Computed values

BaNiSTe (Pmm2)
functional: PBE
remark: doubtful: it includes the strain energy of another functional's geometry
ΔH<sub>f</sub>: -1.0 eV/atom

tantalum nitride (TaN) (#194)
functional: PET-MAD-S 1.6 (machine-learned potential)
mean atomic volume: 11 Å³/atom
lab value: volume = 9.89 Å³/atom (diffraction)

Co4SiGe3 (R3)
functional: SevenNet-l3i5 (machine-learned potential)
Hill-averaged shear modulus G<sub>H</sub>: 55.78 GPa
Young's modulus (Voigt–Reuss–Hill average): 150.4 GPa
second-order elastic constant C<sub>11</sub>: 259.0 GPa
second-order elastic constant C<sub>12</sub>: 133.1 GPa
second-order elastic constant C<sub>13</sub>: 106.3 GPa
second-order elastic constant C<sub>33</sub>: 278.8 GPa

MgZnCd<sub>2</sub>O<sub>4</sub> (#36), -3.6% biaxial strain parallel to (010)
functional: PBEsol
theoretical min. direct gap: 0.513 eV

germanium monoxide (GeO), 2D form
functional: r2SCAN
electron affinity: 3.2 eV

HgZn<sub>4</sub>S<sub>5</sub> (#160), +1% axial strain in the [1-100] direction
functional: PBEsol
theoretical E<sub>g</sub>: 0.8 eV

WVSe4 (P21/c), spins ferromagnetic
functional: PBE
remark: doubtful
mean atomic volume: 20 Å³/atom

Y2InN3 (P-3m1)
functional: PET-OMat-S (machine-learned potential)
Hill-averaged shear modulus G<sub>H</sub>: 97.42 GPa
Young's modulus (Voigt–Reuss–Hill average): 240.6 GPa
second-order elastic constant C<sub>11</sub>: 294.7 GPa
second-order elastic constant C<sub>12</sub>: 86.58 GPa
second-order elastic constant C<sub>13</sub>: 75.65 GPa
second-order elastic constant C<sub>33</sub>: 296.1 GPa

GaAlNP (P3m1)
functional: SevenNet-l3i5 (machine-learned potential)
bulk modulus B<sub>0</sub>: 88 GPa

PbTi2SnO6 (P4/mmm)
functional: mBJ
remark: doubtful
conduction-band effective mass: 0.87 m₀

WMoO<sub>4</sub>, 2D form
functional: PBE
electron affinity: 5.4 eV

SrZrNi<sub>4</sub>P<sub>4</sub> (#12)
functional: PBEsol
density of states within about 0.2 eV of the Fermi energy: 0.327 states/eV per atom
Hill-averaged shear modulus G<sub>H</sub>: 89.44 GPa
Young's modulus (Voigt–Reuss–Hill average): 225.2 GPa

HgZnSe<sub>2</sub> (#156)
functional: Stillinger-Weber (force field)
lowest ω<sub>opt</sub>(Γ) (< 0 if imaginary): 14.83 cm-1

ScHfFe<sub>4</sub> (#216), -3% biaxial strain parallel to (110)
functional: PET-OMat-S (machine-learned potential)
mean atomic volume: 13 Å³/atom

C<sub>3</sub>Si<sub>3</sub>N<sub>8</sub> (#166)
functional: PET-MAD-S 1.6+D3(BJ) (machine-learned potential)
ΔH<sub>f</sub>: 0.2 eV/atom

cubic SrTiO3 (Pm-3m)
functional: RPBE
lowest ω<sub>opt</sub>(Γ) (< 0 if imaginary): -176.2 cm-1

GeSb2Te4, sheet
functional: WC
E<sub>vac</sub> − E<sub>VBM</sub>: 5.0 eV

rorisite (CaFCl)
functional: AM05
remark: without LO-TO splitting
maximum zone-center phonon frequency (no LO-TO splitting): 337 cm-1

Sr<sub>3</sub>Ir<sub>2</sub>S<sub>7</sub> (#12)
functional: PBE
density of states within about 0.4 eV of the Fermi energy: 0.492 states/eV per atom

Ta<sub>3</sub>Nb<sub>5</sub>N<sub>8</sub> (#44)
functional: PET-OMAD-S (machine-learned potential)
Hill-averaged shear modulus G<sub>H</sub>: 177.2 GPa
Young's modulus (Voigt–Reuss–Hill average): 444.6 GPa
VRH Poisson's ratio: 0.254
polycrystalline longitudinal sound velocity: 6.954 km/s
transverse wave speed c<sub>T</sub> in a polycrystalline solid: 3.991 km/s
Debye characteristic temperature from elastic data: 603.8 K

TaW<sub>2</sub>S<sub>5</sub>Se, 2D form
functional: WC
density of states within about 0.2 eV of the Fermi energy: 0.325 states/eV per atom

PbSi<sub>5</sub>N<sub>8</sub> (#166), -0.75% biaxial strain parallel to (0001)
functional: PBE
perpendicular strain ε<sub>⊥</sub> along the (0001) normal: 0.279 %

rock-salt silver bromide (#225)
functional: AM05
theoretical min. direct gap: 2.800 eV
lab value: AgBr (phase not stated): smallest direct gap = 4.44 eV (4.2 K, exciton peak plus binding energy, optical absorption)

NbW<sub>2</sub>CN<sub>2</sub> (#8), +1.5% biaxial strain parallel to (001), zero out-of-plane strain
functional: rev-vdW-DF2
density of states within about 0.2 eV of the Fermi energy: 0.319 states/eV per atom
ΔE vs. the undeformed cell: 12.46 meV atom⁻¹
mean in-plane normal stress in the tension-positive convention: 12.20 GPa

NiGeC (#216)
functional: MACE-MPA-0 (machine-learned potential)
remark: doubtful: the cell is unstable against strain in DFT
second-order elastic constant C<sub>11</sub>: 96.30 GPa
second-order elastic constant C<sub>12</sub>: 147.9 GPa
second-order elastic constant C<sub>44</sub>: -1380 GPa

lead chloride (PbCl<sub>2</sub>), 2D form, +1.5% in-plane biaxial strain
functional: PBEsol
E<sub>vac</sub> − E<sub>VBM</sub>: 7.2 eV

Hg<sub>7</sub>Se<sub>2</sub>Te<sub>5</sub> (#160)
functional: PET-OMat-S (machine-learned potential)
mean atomic volume: 35 Å³/atom

Na<sub>4</sub>LiBr<sub>5</sub> (#139), +0.5% axial strain in the [001] direction
functional: r2SCAN
ΔE vs. the undeformed cell: 0.084 meV atom⁻¹
tension-positive uniaxial stress: 0.211 GPa

In3GaTe4 (I422)
functional: MACE-MPA-0 (machine-learned potential)
remark: without LO-TO splitting
maximum zone-center phonon frequency (no LO-TO splitting): 181 cm-1

ScInO<sub>3</sub> (#140)
functional: r2SCAN
remark: doubtful: it includes the strain energy of another functional's geometry
ΔH<sub>f</sub>: -2.2 eV/atom

Sn<sub>2</sub>CGe (#156)
functional: PBEsol
density of states within about 0.2 eV of the Fermi energy: 0.194 states/eV per atom

ideal β-cristobalite germanium dioxide
functional: LDA
remark: doubtful
hole eff. mass (directional harmonic avg.): 1.910 m₀